Cd2SrSi2 (space group I4/mmm), compare: mixture
functional: DFT-LDA
theoretical Kohn–Sham gap in the local-density approximation (LDA): 0.00 eV

BiCuSr (space group P63/mmc), compare: mixture
functional: DFT-LDA
theoretical Kohn–Sham gap in the local-density approximation (LDA): 0.00 eV

InAgTe2 (space group I-42d), compare: elements
functional: DFT-LDA
theoretical Kohn–Sham gap in the local-density approximation (LDA): 0.00 eV
measured: band gap = 1.03 eV

MgCl2O8 (space group I-4m2), compare: mixture
functional: DFT-LDA
theoretical Kohn–Sham gap in the local-density approximation (LDA): 5.40 eV

Cs3MoO3 (space group R-3), compare: mixture
functional: DFT-LDA
theoretical Kohn–Sham gap in the local-density approximation (LDA): 0.39 eV

CsRb2HfF7 (space group P4/mbm), compare: mixture
functional: DFT-LDA
theoretical Kohn–Sham gap in the local-density approximation (LDA): 5.27 eV